Q: What does DFT-r2SCAN give for Ta3ZrW2 (P4/mmm, No. 123)?
A: The mean atomic volume is 18.0 Å3/atom.

Task: estimate the DFT-r2SCAN result for Hf2ZrSe6 (Cm) (remark: doubtful).
Answer: static dielectric constant 37.1

Q: What does DFT-HSE06 give for BeAg2SiS4 (I-4, No. 82) (in the unit cell of BeAg2GeS4)?
A: The theoretical Eg^dir is 3.412 eV.

Q: What does HSEsol give for TiTa2Si2C5 (P3m1, No. 156)?
A: The N(E) within ~0.2 eV of EF is 0.292 states/eV per atom, the Voigt–Reuss–Hill shear modulus is 95.70 GPa, the isotropic Young's modulus in the Voigt–Reuss–Hill (VRH) scheme is 250.7 GPa, the C11 is 383.5 GPa, the C12 is 133.4 GPa and the C13 is 132.1 GPa.

Q: What does LAK give for La2MnZnN (P4/mmm, No. 123)?
A: The N(E) within ~0.4 eV of EF is 0.551 states/eV per atom and the largest single-site spin moment (m_max) is 3.553 μB.

Task: estimate the DFT-HSE06 result for Zn6SeTe5 (P3m1).
Answer: heat of formation -0.64 eV per atom

Q: What does WC give for Cs2LiYI6 (Fm-3m)?
A: The mean atomic volume is 40.9 Å3/atom.

Q: What does DFT-PBEsol give for MgAg2SiS4 (I-42m, No. 121) (under 1 GPa) (remark: without LO-TO splitting)?
A: The highest Γ-point phonon frequency is 503 cm⁻¹.

Q: What does DFT-PBEsol give for CuSc3As2Te2 (P-4m2, No. 115)?
A: The Debye temperature from elastic constants is 134.5 K.

Task: estimate the DFT-r2SCAN result for Hf2Ge (I4/mcm, No. 140) (under uniaxial strain of +4.5% in the [100] direction, other dimensions fixed).
Answer: theoretical bandgap energy 0.00 eV
Measurements on unstrained Hf2Ge (I4/mcm) find a band gap of 0 eV (metallic, no gap).

Task: estimate the DFT-r2SCAN result for LaLuO3 (Pnma, No. 62) (+2% (001) biaxial strain, out-of-plane dimension fixed).
Answer: ⟨dNN⟩ 2.263 Å, shortest Lu–neighbor distance in the first coordination shell 2.219 Å and maximum first-shell Lu–neighbour separation r_max 2.271 Å

Q: What does DD-RSH-CAM give for SrLa2O4 (Fd-3m)?
A: The theoretical bandgap energy is 6.58 eV.

Task: estimate the DFT-r2SCAN result for Zr2N (P-31m, No. 162) (in the unit cell of Zr2O).
Answer: ⟨dNN⟩ 2.275 Å and average N-site bond length (6 nearest neighbors) 2.279 Å

Task: estimate the DFT-r2SCAN result for MgZn5S2Se4 (Cm) (-0.5% uniaxial strain along [001]).
Answer: E_strained − E_unstrained 0.181 meV atom⁻¹ and uniaxial stress (+ tensile, − compressive) -0.524 GPa

Task: estimate the SevenNet-0 (machine-learned potential) result for L12 VPd3 (+2.4% isotropic strain within the (111) plane) (remark: not the ground state).
Answer: E_strained − E_unstrained 13.94 meV atom⁻¹ and ⟨σ∥⟩ (tension positive) 5.877 GPa

Q: What does DFT-r2SCAN give for ZrSe (P63/mmc)?
A: The mean atomic volume is 20.0 Å3/atom.

Q: What does DFT-r2SCAN give for Cd5S3Te2 (I-4m2)?
A: The theoretical Eg^dir is 0.940 eV.

Q: What does SCAN+rVV10 give for NaIrSe2 (R-3m, No. 166)?
A: The theoretical bandgap energy is 1.09 eV.

Q: What does DFT-PBEsol give for TeSe3O8 (C2, No. 5) (remark: doubtful)?
A: The hole effective mass (harmonic mean over directions) is 2.591 mₑ.

Q: What does DFT-HSE06 give for YScIn2N4 (C2/m, No. 12) (-1.2% isotropic strain within the (001) plane)?
A: The theoretical Eg^dir is 3.148 eV.

Q: What does r2SCAN+D3(BJ) give for wurtzite-derived Zn2PN3 ([100] axis strained uniaxially by -2%)?
A: The relative permittivity εr (electronic contribution, averaged over directions) is 5.021 and the mean long-wavelength refractive index is 2.241.

Task: estimate the PET-OMat-S (machine-learned potential) result for NbAs2 (C2/m, No. 12) (+3% isotropic strain within the (100) plane) (remark: without LO-TO splitting).
Answer: highest Γ-point phonon frequency 247 cm⁻¹
In experiments on unstrained NbAs2 (monoclinic, C2/m), the highest zone-centre phonon is 300 cm⁻¹ (single crystal, 10 K, polarized Raman scattering).

Q: What does DFT-PBEsol give for ScPd2Cu (I4/mmm, No. 139)?
A: The C13 is 133.4 GPa, the C33 is 196.2 GPa, the C44 is 78.20 GPa, the intraband plasma frequency ωp (isotropic average) is 4.952 eV, the ħω_p,ab is 4.368 eV and the ρ0λ averaged over transport directions is 13.73 10⁻¹⁶ Ω m².

Q: What does r2SCAN+D3(BJ) give for ordered Mg0.25Cd0.25Zn0.5S (P3m1, No. 156)?
A: The theoretical Eg^dir is 2.264 eV.